Computed values

Within PBEsol, alpha-bismuth(III) oxide (P2$_{1}$/c) is found to have a density of 9.51 g/cm³. Measurements on it find a density of 9.371 g/cm³ (α (bismite), 298 K, X-ray density).

Within r2SCAN, Ru$_{3}$IrB$_{4}$ (P$\bar{6}$m2) (slab: large) is found to have an adsorption energy of NH3 by r2SCAN of -1.34 eV and an adsorption energy of H2O less that of NH3 by r2SCAN of 0.54 eV.

Zr$_{3}$NbAl$_{2}$ (P$\bar{3}$m1) was studied in r2SCAN, where its largest atomic moment equals 0.35 μB, its magnetisation equals 0.00 T, its size of the spin polarisation at Fermi level equals 0.00 % and its lead of parallel spins over the best other order equals -8 meV per magnetic atom.

Zr$_{9}$N$_{10}$ (C2/m) (ISPIN = 1) was studied in r2SCAN, where its energy of formation equals -1.78 eV per atom.

Within r2SCAN+rVV10, a neutral magnesium vacancy (V$_{\mathrm{Mg}}$) in Bi$_{2}$MgTe$_{4}$ (Fd$\bar{3}$m) (in the magnesium-rich limit) is found to have a defect formation energy of 2.95 eV.

The (0 1 0) surface plane of ordered In$_{0.5}$Ga$_{1.5}$O$_{3}$ (P$\bar{1}$) was studied in the study of adsorption in HSE06 (starting from r2SCAN's structures), where its adsorption energy of CO by HSE06 equals -0.18 eV.

ordered LiBr$_{0.25}$Cl$_{0.75}$ (Pm$\bar{3}$m) was studied in r2SCAN, where its energy of formation equals -1.97 eV per atom.

AsS$_{3}$ (I2$_{1}$3) was studied in r2SCAN+rVV10, without spin-orbit coupling, over all directions, where its mean electron mass equals 2.06 electron masses.

Within r2SCAN, Ti$_{9}$Si$_{2}$C$_{6}$ (P$\bar{3}$1m) is found to have a density of 4.35 g/cm³, an energy above competing phases of 88 meV/atom, a cohesive energy of 6.57 eV/atom and a states at Fermi level of 0.24 per eV per atom.

Ir$_{2}$As (Fm$\bar{3}$m) was studied in r2SCAN+rVV10, where its density equals 16.38 g/cm³, its energy above competing phases equals 251 meV/atom, its cohesive energy equals 6.11 eV/atom and its states at Fermi level equals 0.27 per eV per atom.

Within r2SCANh, Na$_{6}$WN$_{4}$ (P6$_{3}$mc) is found to have a net moment of 0.00 μB per atom.

Within HSE06, Sr$_{2}$ZrSnSi$_{2}$O$_{10}$ (Pna2$_{1}$) is found to have a static permittivity of 11.6.

Within r2SCAN, a neutral N vacancy in NiMoN2 (P63/mmc) (N-rich) is found to have a defect formation energy of 1.84 eV.

BaSO$_{4}$ (barium sulfate) (Pnma) was studied in r2SCAN, where its calculated band gap equals 7.02 eV.

Within r2SCAN, the (0 0 1) surface plane of CoNiB$_{2}$ (Amm2) is found to have a surface energy of 2.30 J/m².

Within r2SCAN+rVV10, SiO2 (C2/m) is found to have a volume of 14.6 Å³ per atom. In experiments on SiO2 (P3121), the volume is 12.56 Å³/atom (diffraction).

Within r2SCAN, from the Fermi surface, fluorite-type copper dialuminide (Fm$\bar{3}$m) is found to have a mean plasma frequency of 8.20 eV.

Within r2SCAN+rVV10, Cs$_{2}$RbBi$_{2}$Ta$_{3}$O$_{12}$ (P2$_{1}$/m) is found to have a volume of 19.3 Å³ per atom.

Within r2SCAN, Mo4NiC2 (I4/mmm) is found to have a density of 9.21 g/cm³, an energy above competing phases of 202 meV/atom, a cohesive energy of 5.97 eV/atom and a states at Fermi level of 0.78 per eV per atom.

Ce$_{2}$AsO$_{2}$ (P$\bar{3}$m1) was studied in the RPA on the volume (on r2SCAN's orbitals), where its volume by the RPA equals 18.77 Å³ per atom.

Within r2SCAN, Co$_{2}$AlC (P4/mmm) is found to have a volume of 10.2 Å³ per atom.

A neutral copper vacancy (V$_{\mathrm{Cu}}$) in CuAu I (in the copper-rich limit) was studied in r2SCAN, where its defect formation energy equals 0.49 eV.

Within r2SCAN, y-yttrium pyrosilicate is found to have a bulk modulus of 116 GPa. Experimentally, Y2Si2O7 (γ, P21/c) has a bulk modulus of 112 GPa (ceramic).

CaTiO$_{3}$ (calcium titanate) (R$\bar{3}$) was studied in r2SCAN, where its bulk modulus equals 150 GPa. In experiments on CaTiO3 (Pnma), the bulk modulus is 175 GPa (ultrasonic interferometry).

The (1 1 0) surface plane of FeB-type titanium monosilicide (Pnma) was studied in r2SCAN, where its work function equals 4.06 eV.

Within r2SCAN, Ba$_{24}$Zr$_{3}$RuO$_{31}$S (P4mm) is found to have a volume of 20.9 Å³ per atom.

SiC (silicon carbide) (P2$_{1}$) was studied in r2SCAN, where its bulk modulus equals 221 GPa. Experiment gives SiC (β, F-43m) a bulk modulus of 220 GPa.

Y$_{5}$Ge$_{3}$C (P6$_{3}$/mcm) was studied in r2SCAN, where its volume equals 22.6 Å³ per atom.

Within r2SCAN, YSc$_{2}$SbO$_{7}$ (Cmcm) is found to have a shear modulus of 106 GPa and a Young's modulus of 268 GPa.

Within HSE06, BaNb$_{2}$O$_{6}$ (barium metaniobate) (P$\bar{3}$c1) is found to have a net moment of 0.00 μB per atom.

Within LDA, CoRhGe$_{2}$ (Pmn2$_{1}$) is found to have a bulk modulus of 184 GPa.

The (0001) surface plane of Mo$_{3}$NH$_{3}$ (P$\bar{3}$m1) was studied in r2SCAN, where its surface energy equals 0.01 J/m².